DFT results

A sheet of GeP (P-3m1) (3 layers) was studied in r2SCAN+D3(BJ), where its calculated E_g^dir equals 1.481 eV. Experimentally, bulk GeP (C2/m) has a band gap of 0.9 eV.
Within r²SCAN, the (110) surface of VMn2As (Fm-3m, No. 225) (4.0 Å thick film) (remark: doubtful) is found to have an electronic density of states near the Fermi level (within about 0.2 eV) of 0.422 states/eV per atom, a spin polarization ratio near the Fermi energy of -28.83 % and a highest spin magnetic moment among all atomic sites of 3.375 μ_B.
Within r²SCAN, a thin (110)-oriented layer of RhPt4 (parent-cubic {210} orientation, thickness of about 9 Å, with replacement of the outermost platinum by palladium) is found to have an electronic density of states near the Fermi level (within about 0.2 eV) of 1.657 states/eV per atom.
The neutral zinc vacancy (site 1 of 2) in ordered Cd0.25Zn0.75Se (Pmm2, No. 25) (32 atoms per supercell) was studied in r²SCAN, where its average outward displacement of the defect's nearest neighbors equals -0.087 Å and its maximum host-atom displacement equals 0.145 Å.